Calculated properties

At the PBEsol level, quartz (SiO2) (#154) (+1.2% uniaxial strain parallel to [0001]) shows a computed minimum direct band gap of 5.966 eV. When unstrained SiO2 (P42/mnm) is measured, the optical gap is 8.75 eV (single crystal, 290 K, optical absorption threshold). According to r2SCAN, wurtzite AlN (#186) (-0.5% uniaxial strain parallel to [0001]) has a CBM effective mass of 0.31 m_e. At the PBEsol level, tetragonal Ga3AlP4 (#115) shows a frequency of the lowest Γ-point optical mode (negative values denote imaginary frequencies) of 83.93 cm⁻¹. According to PET-MAD-S 1.6 (machine-learned potential), orthorhombic Na2AuP (#63) (+0.5% uniaxial strain parallel to [001]) has a frequency of the lowest Γ-point optical mode (negative values denote imaginary frequencies) of 55.82 cm⁻¹. At the PBEsol level, trigonal Cu2GaScO4 (#164) shows a bulk modulus B_0 of 154 GPa. According to PBE, MgZnTe2 (P3m1) (remark: without LO-TO splitting) has a highest optical phonon frequency at Γ of 250 cm⁻¹. According to rVV10, monoclinic SnMoS2Se2 (#8) has a computed energy gap of 0.00 eV. According to LDA, tetrataenite (NiFe) has a mean density of states in a window of roughly ±0.2 eV centred on E_F of 0.699 states/eV per atom, an average Fermi velocity of 4.093 10⁵ m/s, a spin polarization P close to the Fermi level of -33.48 % and a largest on-site spin moment of 2.555 Bohr magnetons. When Fe0.5Ni0.5 (alloy, Fm-3m) is measured, the ordered moment is 2.6 μB (for Fe, neutron diffraction and magnetometry). At the HSE06 level, hexagonal WTi3Te8 (#187) shows a computed energy gap of 0.17 eV. According to HSE06@PBE, trigonal GaAl3N4 (#156) (+1.6% uniaxial strain parallel to [0001]) has a computed energy gap of 4.53 eV. In experiments on Al0.75Ga0.25N (alloy, wurtzite, P63mc), the band gap is 5.25 eV (film, 300 K, deep-UV photoluminescence). According to CHGNet 0.3.0 (machine-learned potential), PtFe (P4/mmm) (on the lattice of NiFe) has a frequency of the lowest Γ-point optical mode (negative values denote imaginary frequencies) of 204.1 cm⁻¹. According to PBE, rhombohedral ScMn2SbO6 (#146) (remark: not the ground state) has a formation energy per atom of -1.95 eV per atom. According to PBEsol, rhombohedral BaB2ZrO6 (#148) ((0001) plane strained biaxially by -1%) has a strain component in the direction normal to (0001) of 1.693 %. According to r2SCAN+rVV10, orthorhombic PdSe2 (#61) has a mean density of states in a window of roughly ±0.4 eV centred on E_F of 0.545 states/eV per atom. At the PBE level, a free-standing 2D crystal of WSeS (uniaxial Δa/a_0 = +1.5%, with a the shortest lattice vector) shows a CBM effective mass of 0.31 m_e. At the MACE-MPA-0 (machine-learned potential) level, hexagonal Nb5CN4 (#187) (6 GPa) shows a volume of 10.9 A^3/atom. According to PBE, cubic KNaO (#216) (10 GPa) has an a of 5.723 Å, a mass per unit volume of 2.767 g/cm3, a ⟨d_NN⟩ of 2.478 Å, a shortest Na–X distance (X in the first shell) of 2.478 Å, a longest Na bond length in the first coordination shell of 2.478 Å and a ΔV/V of -17.65 %. At the PBEsol level, rhombohedral CuAlNI (#160) shows a volume of 18.0 A^3/atom. At the PW91 level, orthorhombic Ti2NbN3 (#71) shows a computed energy gap of 0.00 eV. According to r2SCAN, trigonal CoCuSbP (#156) ((11-20) plane strained biaxially by -1%) has a mean density of states in a window of roughly ±0.2 eV centred on E_F of 0.487 states/eV per atom, an average Fermi velocity of 5.295 10⁵ m/s, a ΔE vs. the undeformed cell of 1.604 meV/atom and a mean biaxial stress (tension positive) of -1.590 GPa. According to LDA, Hf2SnGeO8 (Cmmm) (+1% biaxial strain in the (001) plane, other dimensions held) has a computed minimum direct band gap of 1.763 eV. According to GFN1-xTB (tight binding), monoclinic In8P5As3 (#6) (remark: without LO-TO splitting) has a highest optical phonon frequency at Γ of 342 cm⁻¹. At the PBEsol level, zinc-blende GaAs (F-43m) shows an isotropic shear modulus μ (Hill approximation) of 43.19 GPa, a Hill Young's modulus E_H of 107.3 GPa, a stiffness matrix element C11 of 109.5 GPa, a stiffness matrix element C12 of 49.35 GPa and a stiffness matrix element C44 of 55.03 GPa. In the lab, it shows a shear modulus of 46.6 GPa, a Young's modulus of 118 GPa, a C11 of 118.8 GPa (zinc blende), a C12 of 54 GPa (cubic, single crystal, 298 K, adiabatic) and a C44 of 59.4 GPa (zinc blende). At the PET-MAD-S 1.6 (machine-learned potential) level, tetragonal SrCaHf2O6 (#121) ((001) plane strained biaxially by -2.4%) shows a ΔE vs. the undeformed cell of 15.78 meV/atom and a mean biaxial stress (tension positive) of -8.227 GPa. At the PBE level, cubic WO3 (-1% uniaxial strain parallel to [110]) shows a volume of 13.8 A^3/atom. Measurements on unstrained WO3 (P21/c) find a volume of 13.22 Å³/atom (diffraction). At the PBE level, trigonal SnSi7C8 (#156) shows a CBM effective mass of 0.39 m_e. According to PBE, hexagonal Ga2TaNbN4 (#187) (P-6m2 ordering, 20% unlike pairs) has a mass per unit volume of 9.283 g/cm3, a ⟨d_NN⟩ of 2.170 Å, an a of 2.994 Å and a c-axis length of 21.63 Å. According to PET-OMat-S (machine-learned potential), a free-standing 2D crystal of SnBi2Te4 has a frequency of the lowest Γ-point optical mode (negative values denote imaginary frequencies) of 24.86 cm⁻¹. According to MS2, monoclinic Hf2N2O (#3) (remark: doubtful: it includes the strain energy of another functional's geometry) has a formation energy per atom of -2.25 eV per atom. According to PBE, orthorhombic Sm6Co2Ga (#71) has a volume of 25.8 A^3/atom. At the PBE level, ZrGeSiO6 (P2) shows a mean distance between the zirconium site and the 4 closest atoms of 1.958 Å. According to PBE, rhombohedral GeSi3C (#160) ((0001) plane strained biaxially by +3.6%) has a strain component in the direction normal to (0001) of -1.261 %.